Simulation summary

Crystal, Space group, Case, Functional, Remark, Result, measured
PbFCl-type ZrOS, -, -, r2SCAN+rVV10, -, formation enthalpy -2.8 eV/atom, -
Nb5Bi, Cmmm, -, DFT-r2SCAN, -, redness minus yellowness (a* − b*) -1.4, -
Li3GaSiO5, Pna21, -, DFT-HSE06, without LO-TO splitting, highest Γ-point phonon frequency 1053 1/cm, -
ScHfPd6, P4/mmm, -, DFT-r2SCAN, -, formation enthalpy -0.9 eV/atom, -
PbAl4O7, Pmn21, -, DFT-r2SCAN, -, rigidity modulus 34 GPa; Young's modulus 84 GPa, -
β-TaON, -, -, "r2SCAN, of the electrons alone, at long wavelengths", -, Δn 0.281; real part of the refractive index 2.810, -
PdAu4In2, Cmmm, -, DFT-r2SCAN, -, transport spin polarization (negative if minority spins dominate) 0.00 %; smallest principal plasma frequency 5.43 eV; highest Drude plasma frequency along any direction 6.00 eV; product of bulk resistivity and electron mean free path 13.1 10⁻¹⁶ Ω m²; minimum ρλ over the transport axes 12.5 10⁻¹⁶ Ω m²; product of bulk resistivity and mean free path along the least favourable axis 14.3 10⁻¹⁶ Ω m², -
Hf6C, P-3m1, spin-orbit: if heavy, "the Boltzmann equation for a metal (r2SCAN, scaled by Ziman's formula, with PBEsol's spin-orbit correction)", -, "phonon-limited resistivity at 77 K from the Ziman formula (r2SCAN, including any spin-orbit correction) 7.70 micro-ohm cm", -
lacunar spinel GaTa4Se8, -, (100) surface plane, DFT-r2SCAN, -, workfunction 4.7 eV, -
In2PbSe, I-42d, (112) surface plane, r2SCAN+rVV10, -, γ_surf 0.5 J/m2, -
CaGa, Cmcm, -, optB88-vdW, -, net spin moment 0.0 μ_B/atom, -
CuSbTe2, Pnma, -, r2SCAN+rVV10, -, volume per atom 29 A^3/atom, -
SnS2, Fdd2, -, DFT-r2SCAN, -, theoretical lowest direct bandgap 2.57 eV; theoretical fundamental gap including spin–orbit effects 2.48 eV, "SnS2 (2H, P-3m1): band gap 2.2 eV (indirect); SnS2 (P-3m1): smallest direct gap 2.88 eV (optical measurement)"
Na12LiIn6, R-3, -, "r2SCAN+rVV10, for the best-conducting or the mean polarisation", -, lowest plasmon energy for the most conductive or the average polarisation 9.34 eV, -
Zn2V3O8, P63mc, -, r2SCAN+U, -, rigidity modulus 58 GPa; Young's modulus 155 GPa, -
Ca3MgAl8, R3m, -, anisotropic Eliashberg theory in r2SCAN, -, "anisotropic Eliashberg Tc with the r2SCAN functional (incl. SOC correction, if any) 0.7 K", -